{"formula": "Ca1 Cu2 O4", "sg": "#53", "case": "point defect Hg_Cu, site fraction 1/8", "xc": "TM", "remark": "doubtful", "calculated widest gap near the Fermi level [eV]": 0.557}
{"formula": "BaSi2", "sg": "P4332", "xc": "CAM-B3LYP", "remark": "doubtful", "calculated widest gap near the Fermi level [eV]": 2.763, "calculated gap between filled and empty levels [eV]": 2.763, "observed": "BaSi2 (phase not stated): band gap = 1.3 eV (indirect, approximate)"}
{"formula": "Mg1 O3 Sn2", "sg": "#59", "case": "point defect v_O^0 (2-fold site), 24-atom supercell", "xc": "sX-LDA", "calculated widest gap near the Fermi level [eV]": 0.492, "calculated gap between filled and empty levels [eV]": 0.000, "net spin moment of the cell [μB]": 0.000, "largest spin moment on one atom [μB]": 0.000}
{"formula": "Hf2S3Se", "sg": "P3m1", "xc": "B3LYP", "calculated widest gap near the Fermi level [eV]": 1.810, "calculated gap between filled and empty levels [eV]": 1.810}
{"formula": "P4N3Cl11", "sg": "R3", "case": "Si substituting for N, 1 in 6", "xc": "HSE03", "calculated widest gap near the Fermi level [eV]": 1.765, "calculated gap between filled and empty levels [eV]": 1.765, "net spin moment of the cell [μB]": 1, "largest spin moment on one atom [μB]": 0.285}
{"formula": "Mg1 S2 Zn1", "sg": "#156", "case": "point defect Cu_Mg, site fraction 1/9", "xc": "HSE", "remark": "doubtful: the cells may be in different spin or electronic states, so their differences needn't come from the stated change", "calculated widest gap near the Fermi level [eV]": 2.518, "calculated gap between filled and empty levels [eV]": 0.805, "largest spin moment on one atom [μB]": 0.516}
{"formula": "cubic cadmium telluride", "xc": "HSE", "calculated widest gap near the Fermi level [eV]": 1.573, "calculated gap between filled and empty levels [eV]": 1.573, "observed": "band gap = 1.47 eV (zinc blende, 298 K)"}
{"formula": "Ba3YSb3", "sg": "C2/c", "case": "neutral Sb vacancy (next to 6 Ba and 1 Y), 28-atom cell", "xc": "HSE", "calculated widest gap near the Fermi level [eV]": 0.380, "calculated gap between filled and empty levels [eV]": 0.000}
{"formula": "monoclinic aluminium niobate", "xc": "HSE", "calculated widest gap near the Fermi level [eV]": 5.223, "calculated gap between filled and empty levels [eV]": 5.223}
{"formula": "Al3 Ga2 P3 Sb2", "sg": "#44", "xc": "SCAN0", "calculated widest gap near the Fermi level [eV]": 2.273, "calculated gap between filled and empty levels [eV]": 2.273}
{"formula": "lanthanum vanadate", "sg": "#14", "case": "point defect Nb_V, site fraction 1/4", "xc": "r²SCAN", "calculated widest gap near the Fermi level [eV]": 3.908, "calculated gap between filled and empty levels [eV]": 3.908, "observed": "undoped LaVO4 (monoclinic monazite, P21/c): band gap = 3.5 eV (powder)"}
{"formula": "Al3 Ga5 Sb8", "sg": "#6", "case": "point defect B_Al (site 2 of 2), site fraction 1/6", "xc": "HSE", "calculated widest gap near the Fermi level [eV]": 0.952, "calculated gap between filled and empty levels [eV]": 0.952}
{"formula": "Hf1 S3 Se1 Sn1", "sg": "#44", "xc": "RS-DDH", "calculated widest gap near the Fermi level [eV]": 0.921, "calculated gap between filled and empty levels [eV]": 0.921}
{"formula": "zirconium(IV) sulfide", "sg": "#186", "case": "point defect Se_S (site 1 of 2), site fraction 1/16", "xc": "rVV10", "calculated widest gap near the Fermi level [eV]": 0.843, "calculated gap between filled and empty levels [eV]": 0.843, "observed": "undoped ZrS2 (C6, P-3m1): band gap = 1.68 eV (indirect)"}
{"formula": "bismuth oxyselenide", "sg": "#139", "case": "point defect Ga_Bi, dopant: Ga, 10%", "xc": "HSE", "calculated widest gap near the Fermi level [eV]": 1.328, "calculated gap between filled and empty levels [eV]": 1.328}
{"formula": "Pb2SnSe2Te", "sg": "P3m1", "case": "Sb substituting for Sn, 1 in 4", "xc": "r²SCAN", "calculated widest gap near the Fermi level [eV]": 0.411, "calculated gap between filled and empty levels [eV]": 0.000}